Simulation summary

With optB88-vdW, we obtain for AlB2-type TaB2 a lattice constant a of 3.094 Å and a unit-cell parameter c of 3.351 Å. Experiment gives it a = 3.067 Å (polycrystal, X-ray diffraction). Calculations on ScNi2 (Fd-3m, cubic) with revPBE yield an average volume per atom of 14 Å³ per atom. When it is measured, the volume is 13.84 Å³/atom (diffraction). Calculations on InSb2Se4Br (C2/m) with revPBE+D3 yield a lattice constant a of 20.481 Å, a b-axis length of 3.986 Å, a unit-cell parameter c of 11.707 Å and a β angle of 118.09 deg. Experiment gives it a = 20.772, b = 4.002, c = 11.939 Å (293 K, X-ray diffraction, on the paper's own axes). Calculations on spinel ZnCr2Se4 with vdW-DF-cx yield a net magnetic moment μ of 0.9 μB/atom. Measurements on ZnCr2Se4 (Fd-3m) find a saturation moment per atom of 0.8571 μB (spinel, 2 K, magnetisation). Calculations on full-Heusler Ru2HfSn with r2SCAN yield a cohesion energy of 6.25 eV/atom. With r²SCAN+D4, we obtain for Sr2AlNbO6 (Fm-3m, cubic) a formation enthalpy of -3.3 eV/atom. Calculations on diaspore (AlO(OH)) (Pnma, orthorhombic) with HSE06+D3 yield an elastic modulus C33 of 285 GPa, an elastic modulus C44 of 102 GPa and an elastic modulus C66 of 138 GPa. With revPBE+D3, we obtain for Ga4SnS7 (Pc, monoclinic) (remark: D3 may have made this false) an average volume per atom of 22 Å³ per atom. In the lab, Ga4SnS7 (Pc) shows a volume of 22.91 Å³/atom (293 K, diffraction). Calculations on Na6Si3OS8 (P21/c) with r²SCAN+D4 yield an average volume per atom of 21 Å³ per atom. Calculations on Na2MnGe2Se6 (I4/mcm, tetragonal) with BEEF-vdW yield a formation enthalpy of -0.6 eV/atom. Calculations on chalcopyrite CuAlSe2 (I-42d, tetragonal) with vdW-DF2 yield a theoretical bandgap of 0.5 eV. Measurements on CuAlSe2 (I-42d) find a band gap of 2.67 eV (295 K). With revTPSS, we obtain for Tl2Hg3Te4 (C2/c, monoclinic) an average volume per atom of 32 Å³ per atom. When it is measured, the volume is 31.42 Å³/atom (293 K, diffraction). Calculations on chalcopyrite AgGaTe2 with HSE06 yield a formation enthalpy of -0.4 eV/atom. In experiments on AgGaTe2 (I-42d), the formation enthalpy is -119.6 kJ/mol (298 K, EMF). With RPBE, we obtain for X2 phase Y2SiO5 an average volume per atom of 14 Å³ per atom. Measurements on Y2SiO5 (C2/c) find a volume of 13.83 Å³/atom (diffraction). Calculations on α-KNO3 (Pnma) with r2SCAN yield a formation enthalpy of -1.1 eV/atom. Measurements on KNO3 (Pnma) find a formation enthalpy of -117.76 kcal/mol, or -1.0213 eV/atom (niter, 298 K). With r2SCAN, we obtain for orthorhombic Ni2Si an elastic modulus C33 of 366 GPa, an elastic modulus C44 of 64.6 GPa and an elastic modulus C66 of 80.4 GPa. Calculations on GdScS3 (Pnma) with revPBE+D3 yield an average volume per atom of 20 Å³ per atom. When it is measured, the volume is 21.24 Å³/atom (diffraction). Calculations on AuCu3-type YPd3 with vdW-DF2 yield an average volume per atom of 19 Å³ per atom. Experimentally, YPd3 (Pm-3m) has a volume of 16.74 Å³/atom (diffraction). With vdW-DF3-opt2, we obtain for InSb-I a Γ-point TO mode frequency of 169 cm-1. In experiments on InSb (F-43m), the zone-centre TO phonon is 185 cm⁻¹ (cubic). Calculations on FeB-type TiSi (Pnma) with rVV10 yield a formation enthalpy of -0.7 eV/atom. In experiments on it, the formation enthalpy is -39.2 kcal/mol (298 K). With r²SCANh, we obtain for D8₈ Mn5Si3 a net magnetic moment μ of 1.9 μB/atom. Calculations on A15 V3Ga (Pm-3n) with optB88-vdW yield a spin moment per V atom of 0.00 μ_B. With AM05, we obtain for EuCdGeS4 (Ama2) an average volume per atom of 23 Å³ per atom. With HSE06+D3, we obtain for MnAl2O4 spinel (remark: D3 may have made this false) an elastic modulus C33 of 284 GPa, an elastic modulus C44 of 113 GPa and an elastic modulus C66 of 113 GPa. In the lab, it shows a C44 of 124.9 GPa (single crystal, Brillouin scattering).